Formula	Space group	Case	Theory	Remark	Result	experiment
Zr3Co6Al2In	Immm	-	DFT (r2SCAN)	-	formation energy -0.42 eV per atom	-
SrCu2Se2	P-3m1	-	DFT-LDA	-	volume 19.7 Å³ per atom	-
SnHfV2S8	P2/m	-	HSE06+D3(BJ)	doubtful: the cell isn't fully relaxed	formation energy -1.11 eV per atom	-
In5As2PSO2	Pmm2	-	hybrid DFT (HSE06)	doubtful: it includes the strain energy of another functional's geometry	energy of mixing from In5As3SO2 and In5P3SO2 in the Pmm2 structure 4.422 meV/atom	-
LuGaO3	Imma	-	hybrid DFT (HSE06)	-	formation energy -2.77 eV per atom	-
Hf4N2AsTe	P-6m2	-	SevenNet-l3i5 (machine-learned potential)	-	volume 16.2 Å³ per atom	-
HfCoNiSi3	R3m	+1% isotropic strain within the (0001) plane	hybrid DFT (HSE06)	-	density of states within about 0.2 eV of the Fermi level 0.263 states/eV per atom; energy relative to the unstrained cell 2.568 meV/atom; mean in-plane stress, positive in tension 2.852 GPa	-
RbNaLi2Te2	P4mm	-	DFT (r2SCAN)	-	electron effective mass 0.28 electron masses	-
K2MoO2S2 (potassium dithiomolybdate)	C2/c	-	MS0	doubtful: it includes the strain energy of another functional's geometry	formation energy -1.64 eV per atom	-
KGeH3 (potassium germyl)	R3m	-	hybrid DFT (HSE06)	-	volume 18.0 Å³ per atom	-
Fe3Ge	Fm-3m	+3% biaxial strain in the (110) plane	DFT (r2SCAN)	-	density 8.142 g/cm³; mean distance to the nearest neighbour 2.467 Å; shortest distance from Fe to its first shell of neighbours 2.466 Å; longest distance from Fe to its first shell of neighbours 2.566 Å; strain normal to the (110) plane -2.974 %	-
Ti3Cu	P4/mmm	-	hybrid DFT (HSE06)	-	density of states within about 0.2 eV of the Fermi level 0.474 states/eV per atom; mean Fermi velocity 3.100 10⁵ m/s	-
β-lead(II) oxide	-	-	optB86b-vdW	-	volume 19.4 Å³ per atom	volume = 19.08 Å³/atom (diffraction)
CrB-type vanadium monoboride	Cmcm	[010] axis strained uniaxially by -2.4%	DFT (r2SCAN)	-	volume 8.8 Å³ per atom	unstrained VB (Cmcm): volume = 9.43 Å³/atom (diffraction)
ordered In0.4Al0.6As	I-4m2	-	DFT (r2SCAN)	-	shear modulus (Hill average) 37.72 GPa; Young's modulus (Hill average) 95.64 GPa; elastic constant C11 127.5 GPa; elastic constant C12 27.69 GPa; elastic constant C13 51.65 GPa	-
HfZrTi2Ge2Si6	C2	-	DFT (r2SCAN)	-	mean distance from Hf to its 10 nearest neighbours 2.772 Å; mean distance from Zr to its 10 nearest neighbours 2.786 Å	-
MgLiCuSnS4	I-4	-	DFT (r2SCAN)	-	calculated smallest direct gap 1.327 eV	-
BeAg2SnTe4	I-42m	+1.5% shear, axes [100] and [001]	DFT (PBEsol)	-	density of states within about 0.2 eV of the Fermi level 0.199 states/eV per atom; energy relative to the unstrained cell 0.471 meV/atom; shear stress 0.340 GPa	-
In4NAs3	Amm2	-0.75% isotropic strain within the (001) plane	hybrid DFT (HSE06)	-	lowest optical phonon at the zone centre (negative if imaginary) 38.88 cm⁻¹	-
Al2B2AsBi3	C2	constrained to the Ga2B2AsBi3 lattice	DFT (r2SCAN)	-	calculated band gap 0.27 eV	-
CuGaSi2O6	R32	-	SevenNet-0 (machine-learned potential)	-	shear modulus (Hill average) 43.14 GPa; Young's modulus (Hill average) 121.3 GPa; elastic constant C11 312.2 GPa; elastic constant C12 256.2 GPa; elastic constant C13 118.7 GPa; elastic constant C33 342.6 GPa	-
MgTi2C	R3m	-	DFT (r2SCAN)	without LO-TO splitting	highest zone-center phonon 636 cm⁻¹	-
Ag5ScF8	C2/m	-	DFT (r2SCAN)	-	bulk modulus 47 GPa	-
CoPt5	P-62m	-	hybrid DFT (HSE06)	doubtful: the run may have ended in a false, metastable or unconverged electronic or spin state; without LO-TO splitting	highest zone-center phonon 290 cm⁻¹	-
ordered AlAs0.5Sb0.5	R3m	[0001] axis strained uniaxially by +3%	PBEsol on HSE06 bands with spin–orbit coupling	-	electron mobility at 300 K (mean over directions) 3343 cm²/(V s); electron mobility at 300 K (along the stress) 3202 cm²/(V s); electron mobility at 300 K (across the stress, on average) 3413 cm²/(V s); hole mobility at 300 K (mean over directions) 610.7 cm²/(V s); hole mobility at 300 K (along the stress) 108.7 cm²/(V s); hole mobility at 300 K (across the stress, on average) 861.6 cm²/(V s)	-
La2GeMoO8	I-4	+1.6% biaxial strain in the (001) plane	revM06	-	calculated smallest direct gap 6.160 eV	-
Y2NaAgS4	Pm	-	HISS+SOC	-	calculated band gap 3.65 eV	-
EuFeGe3	I4mm	-	hybrid DFT (HSE06)	doubtful; without LO-TO splitting	highest zone-center phonon 236 cm⁻¹	-
Sr2SnO4	Cmce	-3% biaxial strain in the (100) plane	hybrid DFT (HSE06)	-	lowest optical phonon at the zone centre (negative if imaginary) -50.70 cm⁻¹	-
ordered IrGa0.5Al0.5	P4/mmm	-	MACE-MPA-0 (machine-learned potential)	-	volume 13.9 Å³ per atom	-
Mg3ZnO4	R-3m	-1.5% uniaxial strain along [0001]	DFT (PBEsol)	-	energy relative to the unstrained cell 2.196 meV/atom; uniaxial stress, positive in tension -4.518 GPa	-
AgSn2	Fm-3m	-	HISS	doubtful	density of states within about 0.2 eV of the Fermi level 0.475 states/eV per atom; mean Fermi velocity 11.85 10⁵ m/s	-